HSE predicts that Pt$_{2}$CuGa (#47) has a mean atomic volume of 14.0 Å3/atom. PBEsol+U predicts that MgZn5S3Se3 (P3m1) has a mean atomic volume of 20.9 Å3/atom. GGA-PBEsol predicts that Li2CuGaF6 (C2/m) has a mean atomic volume of 11.5 Å3/atom. LDA gives CsCu2BiCl6 (R-3) a mean atomic volume of 30.5 Å3/atom. r²SCAN predicts that Fe$_{5}$Ru (#12) has a mean atomic volume of 12.2 Å3/atom. HISS+SOC predicts that Rh$_{2}$CdHg$_{3}$ (#65) (uniaxially strained by -3% along [010]) has a mean atomic volume of 17.5 Å3/atom. PET-OMat-S (machine-learned potential) predicts that Pd$_{4}$Au (#12) has a mean atomic volume of 15.8 Å3/atom. rev-vdW-DF2 gives rhombohedral graphite (carbon) a mean atomic volume of 8.7 Å3/atom. As measured, it has a volume of 8.74 Å³/atom (diffraction). HSE12 gives Ag$_{2}$HgGeSe$_{4}$ (#121) a mean atomic volume of 26.6 Å3/atom. r²SCAN predicts that Cd3S2Se (Immm) has a mean atomic volume of 21.2 Å3/atom. vdW-DF2 gives SrPdAuSi$_{2}$ (#119) (uniaxially strained by +1.2% along [110]) a mean atomic volume of 21.3 Å3/atom. GGA-PBEsol gives AuAg$_{5}$ (#123) a mean atomic volume of 16.7 Å3/atom. GGA-PBEsol gives Ti$_{3}$Fe (#71) a mean atomic volume of 14.4 Å3/atom. MACE-MPA-0+D3(BJ) (machine-learned potential) gives chalcopyrite copper aluminum ditelluride (+3% equibiaxial strain in (100)) a mean atomic volume of 27.6 Å3/atom. HISS+SOC gives SrPdCd$_{4}$ (#216) a mean atomic volume of 22.6 Å3/atom. HSE predicts that V$_{2}$Cu$_{3}$Pd$_{3}$ (#21) (remark: not the ground state; doubtful) has a mean atomic volume of 14.1 Å3/atom.